First-principles data

Q: What does BEEF-vdW give for orthorhombic KAuSe (Cmcm, orthorhombic)?
A: The hole effective mass (harmonic mean over directions) is 0.939 m₀.

Task: estimate the r²SCAN+rVV10 result for Os2As2TeSe (P-1).
Answer: computed energy band gap 1.18 eV

Q: What does r²SCAN+D3(BJ) give for monoclinic SO₂ (sulfur(IV) oxide) (P2₁, monoclinic)?
A: The cell volume per atom is 17.3 Å³ per atom.
Measurements on SO2 (Aea2) find a volume of 18.45 Å³/atom (143 K, diffraction).

Task: estimate the DD-r²SCANH result for orthorhombic Ge₂H₆O₂S (Cmcm, orthorhombic) (uniaxial strain ε = -2.25% along [010]).
Answer: computed energy band gap 5.84 eV